## orthorhombic TiMo<sub>3</sub>CN (space group Imm2), (100) face, 6.4 Å film
PET-OMAD-S (machine-learned potential) results
surface energy: 2.2 J/m²

## Pb2TeSe (space group P4/mmm)
GGA-PBEsol results
volume: 31 Å³ per atom

## cubic Na<sub>7</sub>W (space group Pm-3)
GGA-PBE results
volume: 29 Å³ per atom

## cubic RhTe<sub>2</sub> (space group Pa-3), (001) face, 6.4 Å film
r²SCAN results
work function: 4.7 eV

## monoclinic Li<sub>4</sub>Ga<sub>2</sub>AlInO<sub>8</sub> (space group C2)
AM05 results
electron effective mass: 0.44 electron masses

## Bi2Sb2S3Te3 (space group Cm), (010) surface, 6.2 Å film
HSE06 results
remark: doubtful: the cell's symmetry or starting geometry may have kept it from a lower structure
electron affinity: 4.5 eV

## SnBiSbTe4 (space group R3m)
r2SCAN+rVV10 results
hole mass (harmonic mean over directions): 0.069 m_e

## rhombohedral AlBAs<sub>2</sub> (space group R3m), (11-20) face, 3.7 Å film
PBE0@PBE results
electron affinity: 3.4 eV

## 3C-SiC (space group F-43m), (110) face, 9.2 Å film, hydrogen-capped
PBE0@PBE results
calculated band gap: 3.6 eV
experiment: bulk SiC (β (cubic, diamond-type), F-43m): band gap = 2.2 eV

## tetragonal PaIr<sub>3</sub> (space group P4/mmm), neutral vacancy on the Ir sublattice (site 1 of 2), under +2.4% of biaxial strain in the (001) plane, 32-atom cell
GGA-PBEsol results
density of states within about 0.4 eV of the Fermi level: 0.618 states/eV per atom

## β-MoTe<sub>2</sub>
r2SCAN+rVV10 results
remark: doubtful: it includes the strain energy of another functional's geometry
formation energy: -0.3 eV per atom
experiment: formation enthalpy = -84 kJ/mol (powder, 298.15 K, quoted from O'Hare and Hope)

## orthorhombic Mn<sub>2</sub>GaB (space group Pmn2<sub>1</sub>), (010) face, 19.4 Å film
GGA-PBEsol results
density of states within about 0.2 eV of the Fermi level: 0.647 states/eV per atom
spin polarisation near the Fermi level: 10.90 %
largest spin moment on one atom: 2.665 μB

## cubic CoNi<sub>3</sub>Si<sub>8</sub> (space group Pm-3m), As substitutional on Si, 12.5% As
GGA-PBE results
density of states within about 0.4 eV of the Fermi level: 0.294 states/eV per atom

## trigonal Ti<sub>2</sub>Se<sub>2</sub>STe (space group P3m1)
PBE+D3(BJ) results
density: 5.346 g/cm³
mean distance to the nearest neighbour: 2.545 Å
lattice constant a: 3.439 Å
lattice constant c: 12.54 Å
mean distance from Se to its 3 nearest neighbours: 2.553 Å
mean distance from S to its 3 nearest neighbours: 2.427 Å

## HfTiZrNbO8 (space group P2)
GGA-PBE results
density: 5.519 g/cm³
mean distance to the nearest neighbour: 2.013 Å
lattice constant a: 5.610 Å
lattice constant b: 5.616 Å
lattice constant c: 5.852 Å
β of the conventional cell: 118.5 °

## 2H-Ge
PET-MAD-S 1.6 (machine-learned potential) results
volume: 23 Å³ per atom
experiment: Ge (Fd-3m): volume = 22.64 Å³/atom (298 K, diffraction)

## Cd2AsBr (space group P3m1, trigonal), (11-20) surface, 8.3 Å thick
GGA-PBE results
remark: doubtful: it includes the strain energy of another functional's geometry
surface energy: 0.2 J/m²

## Nb2CN (space group P-6m2), (11-20) surface, 7.4 Å film
optB88-vdW results
work function: 4.3 eV

## half-Heusler ZrCoBi, (110) face, 11.0 Å film
GGA-PBEsol results
remark: doubtful: it includes the strain energy of another functional's geometry
surface energy: 1.7 J/m²

## trigonal ZrTaNb<sub>2</sub>N<sub>4</sub> (space group P3m1), (11-20) face, 7.5 Å film
PET-MAD-S 1.6 (machine-learned potential) results
surface energy: 2.6 J/m²

## trigonal CsBiMo<sub>2</sub>O<sub>8</sub> (space group P-3m1)
r²SCAN results
formation energy: -2.1 eV per atom

## tetragonal ordered Zr<sub>0.5</sub>Hf<sub>0.5</sub>O<sub>2</sub> (space group P-4m2), Ta substitutional on Hf, 1 in 4
r²SCAN results
net spin moment of the cell: 0.984 μB
largest spin moment on one atom: 0.672 μB

## monoclinic FePdSi<sub>2</sub> (space group P2<sub>1</sub>), (001) face, 14.0 Å film
MACE-MPA-0 (machine-learned potential) results
surface energy: 1.5 J/m²

## monoclinic Hf<sub>2</sub>ZrS<sub>4</sub>Se<sub>2</sub> (space group Cm)
PBE+D3(BJ) results
mean distance from Hf to its 6 nearest neighbours: 2.593 Å
mean distance from Zr to its 6 nearest neighbours: 2.581 Å